First-principles data

Within r²SCAN, ordered Mg0.25Cd0.75Te (Amm2, no. 38) is found to have an a-axis length of 4.626 Å, a b of 9.240 Å and a unit-cell parameter c of 13.05 Å.
Pt substituting for Ru in RuIr2Co (I-4m2) (12.5% Pt) was studied in r²SCAN (remark: doubtful: the cells may be in different spin or electronic states, so their differences needn't come from the stated change), where its a-axis length equals 3.780 Å, its unit-cell parameter c equals 7.518 Å, its average distance from the dopant site to its 12 nearest neighbors equals 2.692 Å and its per-atom volume change ΔV/V0 equals 2.673 %.
Within r²SCAN, InS (Pnnm, no. 58) is found to have an a-axis length of 4.707 Å, a b of 10.66 Å and a unit-cell parameter c of 3.963 Å. When InS (Pnnm) is measured, a = 4.443, b = 10.642, c = 3.94 Å (diffraction, on the paper's own axes).
A (10-10) film of Sr6RhSb2 (about 8 Å thick (on the ordered crystal's own axes)) was studied in PBEsol, where its a-axis length equals 4.650 Å, its b equals 8.663 Å, its mean nearest-neighbor separation equals 3.188 Å and its thickness d from the bottommost to the topmost atom equals 6.266 Å.
GaRh2LaGe (I4mm, no. 107) was studied in r²SCAN, where its a-axis length equals 4.243 Å and its unit-cell parameter c equals 10.43 Å.
Within r²SCAN, Pt8Zr (I4/mmm, no. 139) is found to have an a-axis length of 8.442 Å, a unit-cell parameter c of 3.970 Å, a theoretical density of 19.39 g cm⁻³, a mean nearest-neighbor separation of 2.795 Å and a minimum interatomic distance of 2.787 Å. When it is measured, a = 8.411, c = 3.96 Å (polycrystal, X-ray diffraction at room temperature).
B replacing C (BC) (site 3 of 3) in Cu2C3S3 (P-1, no. 2) (1/12 substitution) was studied in r²SCAN, where its a-axis length equals 3.849 Å, its b equals 8.335 Å, its unit-cell parameter c equals 8.260 Å, its average distance from the dopant site to its 2 nearest neighbors equals 1.510 Å and its per-atom volume change ΔV/V0 equals 0.030 %.
Within r²SCAN, LaScNi2Ga2 (P-3m1) is found to have an a-axis length of 4.275 Å and a unit-cell parameter c of 6.967 Å.
Within r²SCAN, Y4RuIr2 (R-3m) is found to have an a-axis length of 4.804 Å, a unit-cell parameter c of 23.46 Å, a theoretical density of 8.937 g cm⁻³, a mean nearest-neighbor separation of 2.932 Å and a minimum interatomic distance of 2.932 Å.
Within r²SCAN, NiGeP3 (Cc) is found to have an a-axis length of 5.279 Å, a b of 10.64 Å and a unit-cell parameter c of 6.134 Å.
Within r²SCAN, InAu4Ca5 (P4/mmm, no. 123) is found to have an a-axis length of 3.613 Å and a unit-cell parameter c of 18.70 Å.
KPbF2Br (Cmcm) was studied in HSE06, where its a-axis length equals 6.061 Å, its b equals 13.27 Å, its unit-cell parameter c equals 5.816 Å, its theoretical density equals 5.171 g cm⁻³, its mean nearest-neighbor separation equals 2.632 Å and its minimum interatomic distance equals 2.360 Å.
Within r²SCAN, Sb replacing Ir (SbIr) in IrZnF6 (R-3, no. 148) (1/4 substitution) is found to have an a-axis length of 5.004 Å, a unit-cell parameter c of 13.86 Å, an average distance from the dopant site to its 6 nearest neighbors of 1.894 Å and a per-atom volume change ΔV/V0 of 0.770 %.
Within r²SCAN, YB4 (P4/mbm, no. 127) is found to have an a-axis length of 7.103 Å and a unit-cell parameter c of 4.019 Å. As measured, it has a = 7.098, c = 4.018 Å (UB4 type, 298 K).
Within r²SCAN, Ga substituting for Ta in L12 TaCo3 (Pm-3m) (1 in 8) is found to have an a-axis length of 3.590 Å, an average distance from the dopant site to its 12 nearest neighbors of 2.518 Å and a per-atom volume change ΔV/V0 of -0.828 %.
Pd substituting for Zr in reidite (ZrSiO4) (I41/a) (1 in 4) was studied in HSE06, where its a-axis length equals 4.698 Å, its unit-cell parameter c equals 10.67 Å, its average distance from the dopant site to its 8 nearest neighbors equals 2.250 Å and its per-atom volume change ΔV/V0 equals 0.371 %.
Ir9HfSc2 (P4/mmm, no. 123) was studied in r²SCAN, where its a-axis length equals 3.928 Å and its unit-cell parameter c equals 11.77 Å.
Ag substituting for Sn in α-SnO (P4/nmm) (1 in 16) was studied in r2SCAN+rVV10, where its a-axis length equals 3.771 Å, its unit-cell parameter c equals 4.683 Å, its average distance from the dopant site to its 4 nearest neighbors equals 2.464 Å and its per-atom volume change ΔV/V0 equals -2.852 %.
P replacing Cu (PCu) in delafossite CuYO2 (R-3m, no. 166) (1/13 substitution) was studied in HSE06, where its a-axis length equals 3.527 Å, its unit-cell parameter c equals 17.12 Å, its average distance from the dopant site to its 2 nearest neighbors equals 1.867 Å and its per-atom volume change ΔV/V0 equals 0.247 %.
Within r²SCAN, Cd substituting for Zn in RuZn4 (I4/m) (1 in 20) is found to have an a-axis length of 6.334 Å, a unit-cell parameter c of 3.464 Å, an average distance from the dopant site to its 12 nearest neighbors of 2.770 Å and a per-atom volume change ΔV/V0 of 1.984 %.
ZnNi2ScY (Imm2, no. 44) was studied in r²SCAN, where its a-axis length equals 4.156 Å, its b equals 5.233 Å, its unit-cell parameter c equals 7.803 Å, its theoretical density equals 6.195 g cm⁻³, its mean nearest-neighbor separation equals 2.550 Å and its minimum interatomic distance equals 2.410 Å.
Rb2GeAs2 (Ibam) was studied in HSE06, where its a-axis length equals 7.364 Å, its b equals 13.96 Å and its unit-cell parameter c equals 6.626 Å.
Within r²SCAN, ordered AlAs0.8Sb0.2 (Cm, no. 8) is found to have an a-axis length of 13.54 Å, a b of 4.088 Å and a unit-cell parameter c of 10.00 Å.
Within PBEsol, Zn replacing In (ZnIn) (next to 4 Po) in In2AgPo3At (P1, no. 1) (1/8 substitution) is found to have an a-axis length of 4.491 Å, a b of 7.783 Å, a unit-cell parameter c of 7.921 Å, an average distance from the dopant site to its 4 nearest neighbors of 2.718 Å and a per-atom volume change ΔV/V0 of -2.019 %.